- Mn6IrCoN2 in Fm-3m, cubic: PW91 total magnetic moment per atom 1.30 μ_B/atom
- Li4Cr3ZnO8 in R-3m, rhombohedral: PBE+U total magnetic moment per atom 0.50 μ_B/atom
- Fe2CoPd in P4/mmm, tetragonal: r2SCAN total magnetic moment per atom 2.09 μ_B/atom
- Fe6GaSn in P-6m2, hexagonal, at a pressure of 5 GPa: PBE total magnetic moment per atom 1.63 μ_B/atom
- Mn3AlB6O15 in R3, rhombohedral: PBE+U total magnetic moment per atom 0.48 μ_B/atom
- Fe2NiPtB4 in Pm, monoclinic, under biaxial strain of -2% in the (001) plane: PBEsol total magnetic moment per atom 0.07 μ_B/atom
- TiVO4 in Pc, monoclinic, under uniaxial strain of +1% in the [001] direction: LDA+U total magnetic moment per atom 0.17 μ_B/atom
- Nb3VO8 in Cmmm, -2% uniaxial strain along [010]: r2SCAN (remark: not the ground state) total magnetic moment per atom 0.33 μ_B/atom
- Fe2CrO4 in Imma, orthorhombic: PBE+U total magnetic moment per atom 0.57 μ_B/atom [observed: Fe2CrO4 (spinel, Fd-3m): saturation moment per atom 0.343 μB]
- CrTi3ZrN5 in I4mm, tetragonal: r²SCAN+rVV10 total magnetic moment per atom 0.25 μ_B/atom
- BaFe2HfO6 in P4/mmm, tetragonal: LDA total magnetic moment per atom 0.41 μ_B/atom
- Ti3Co20C6 in Fm-3m, cubic: PBE total magnetic moment per atom 0.48 μ_B/atom
- SrFePt in Imma, +1.2% uniaxial strain along [100]: PBE total magnetic moment per atom 0.91 μ_B/atom
- PdNi in R-3m, started as CuPt type: LDA total magnetic moment per atom 0.50 μ_B/atom
- MnS in R-3m, rhombohedral, -2.25% biaxial strain parallel to (0001), zero out-of-plane strain: PBE total magnetic moment per atom 0.00 μ_B/atom
- GdTlO2 in Pnma, orthorhombic: PBE+U total magnetic moment per atom 0.00 μ_B/atom
- Li2MnCoAs2 in P-4m2, tetragonal, under biaxial strain of -1.2% in the (001) plane: PBEsol total magnetic moment per atom 0.34 μ_B/atom
- Ti2AlSe4 in Fd-3m, cubic, at a pressure of 9 GPa: SCAN (remark: doubtful) total magnetic moment per atom 0.37 μ_B/atom
- Ca3Mn2O7 in Cmcm, orthorhombic: PBE total magnetic moment per atom 0.50 μ_B/atom
- HfTi2Cr2N5 in R3m, rhombohedral: PBE total magnetic moment per atom 0.41 μ_B/atom
- CuAlCr4S8 in F-43m, at 9 GPa: TASK total magnetic moment per atom 0.86 μ_B/atom
- Sr2CoMnO5 in P4/mmm, -1.2% uniaxial strain along [001]: revPBE total magnetic moment per atom 0.68 μ_B/atom
- Gd2Y2Fe3C6 in R-3m, rhombohedral: PBE+U total magnetic moment per atom 0.62 μ_B/atom
- MnCoPd3Pt3 in P-4m2, tetragonal, fixed MnCoPd3Ni3 cell: LDA total magnetic moment per atom 0.80 μ_B/atom
- MnP-type FeAs in Pnma, orthorhombic: r2SCAN total magnetic moment per atom 0.00 μ_B/atom
- Zr2Fe3Ge in P63/mmc, +3% uniaxial strain along [0001]: LAK total magnetic moment per atom 0.78 μ_B/atom
- In2V2O3S3 in C2, monoclinic, FM: HSE06 total magnetic moment per atom 0.40 μ_B/atom
- Fe4S3F5 in Cmcm, orthorhombic: r2SCAN (remark: not the ground state) total magnetic moment per atom 1.25 μ_B/atom
- Ti2W2Co5Ni in P4/mmm, tetragonal: PBEsol total magnetic moment per atom 0.51 μ_B/atom
- cubic RbFeF3: LDA+U (remark: not the ground state) total magnetic moment per atom 0.00 μ_B/atom [observed: RbFeF3 (phase not stated): saturation moment per atom 0.103 μB (1.46 K, weak spontaneous moment)]
- Mn2Ni4InGa in R-3m, -2.4% uniaxial strain along [1-100]: r2SCAN total magnetic moment per atom 1.15 μ_B/atom [observed: unstrained Mn2Ni4InGa (alloy, Fm-3m): saturation moment per atom 1.034 μB (6 K, SQUID magnetometry)]
- LiRh3Ni2O8 in Cm: r2SCAN total magnetic moment per atom 0.00 μ_B/atom